DFT results

Formula; Space group; Case; Functional; Remark; Work function Φ [eV]; experiment
Si1 Zr2(101) surface; I4/mcm, tetragonal; 4.1 Å film; LDA; -; 3.25; -
Al2 Ni1(100) surface; C2/m, monoclinic; 6.3 Å film; PBEsol; -; 4.51; -
ThCr2Si2-type LaPd2As2(100) surface; -; 8.5 Å film; RPBE; -; 3.71; -
Ir1 Ru2; -; (0001)-oriented film, about 13 Å thick ({111} on the underlying cubic axes), with Fe for the outermost Ru; PBEsol; -; 4.67; -
Pt1 Se4 Sn1; -; neutral tin monovacancy (V_Sn) in a sheet, under -2% of biaxial strain in its plane, 36-atom cell; PBEsol; -; 5.11; -
Na(001) surface; Pm-3n, cubic; 4.1 Å film; PBE; -; 2.63; Na (phase not stated): work function 2.75 eV (polycrystal or average over low-index faces)
C1 Hf1 N1 Zr1(11-20) surface; R3m, rhombohedral; 9.7 Å film; PBE; -; 3.15; -
As1 Ce2 N1; -; (11-20)-oriented film, about 8 Å thick (on the ordered crystal's own axes); r²SCAN; -; 2.62; -
Ag1 Al2 Cu1(100) surface; Imm2, orthorhombic; 5.8 Å film; r²SCAN; -; 4.13; -
Cr1 Cu1 In1 Ru1(110) surface; P4mm, tetragonal; 6.8 Å film; PBEsol; "not the ground state; doubtful"; 4.69; -
Ge1 Si1 Ti1(100) surface; Fdd2, orthorhombic; 3.7 Å film; r²SCAN; -; 3.95; -
fcc Al(110) surface; -; 8.5 Å film; PBEsol; -; 3.95; work function 4.3 eV (fcc, (110) face, ultraviolet photoemission)
Ge1 Pd1 Pt1 Si1(100) surface; Pmn21, orthorhombic; 7.2 Å film; LDA; -; 4.95; -
WZrSi2; Pmc21; (010) surface, 14.9 Å film; PBEsol; -; 3.52; -
Ta1 W1(100) surface; C2/m, monoclinic; 16.0 Å film; PW91; -; 4.06; -
Sb; -; (0001)-oriented film, about 7 Å thick, with As for the outermost Sb; revPBE; doubtful; 4.67; -
Cr; Im-3m; (111) surface, 6.5 Å film; r²SCAN+rVV10; -; 4.32; Cr (Im-3m): work function 4.5 eV (in vacuum)
Pt2Mo-type MoNi2(001) surface; Immm, orthorhombic; 3.8 Å film; PBE; -; 5.12; -
B1 V1(110) surface; Fm-3m, cubic; 7.6 Å film; PBE; -; 4.31; -
Ba1 Ge1 In2 Si1(100) surface; I4mm, tetragonal; 4.6 Å film; PBEsol; -; 3.64; -
rock-salt HfC; Fm-3m; (001) surface, 4.6 Å film; rVV10; -; 3.29; HfC (Fm-3m): work function 4 eV
ordered Al0.5In0.5N(11-20) surface; R-3m, rhombohedral; 6.1 Å film; rVV10; -; 4.75; -
Ca1 Ge2(11-20) surface; P-3m1, trigonal; 10.1 Å film; rev-vdW-DF2; -; 4.29; -
Pt2Mo-type VNi2; Immm; (010) surface, 7.0 Å film; LDA; -; 4.73; -
Fe1 Pd1(11-20) surface; R-3m, rhombohedral; 5.4 Å film; r²SCAN; -; 4.28; -
CuO; P42/mmc; (101) surface, 5.1 Å film; PW91; -; 5.82; CuO (C2/c): work function 5.34 eV (photoemission)
FeB-type HfSi(100) surface; -; 3.4 Å film; PBEsol; -; 3.26; -
As1 Nb1(110) surface; I41md, tetragonal; 7.3 Å film; PBEsol; -; 4.12; -
Hf1 Se4 Ta1; -; chlorine replacing selenium (Cl_Se) (next to 1 Hf and 2 Ta) in a sheet, 4.17% Cl; PBE; -; 5.05; -
Hf1 N3 Ti2(10-10) surface; P-3m1, trigonal; 5.3 Å film; PBEsol; -; 4.12; -
Bi1 Sb1 Se1 Te2; -; titanium replacing bismuth (Ti_Bi) in a sheet, 1 in 4; LDA; doubtful; 4.10; -
L10 NiFe(101) surface; -; 16.5 Å film; PBE; -; 4.87; -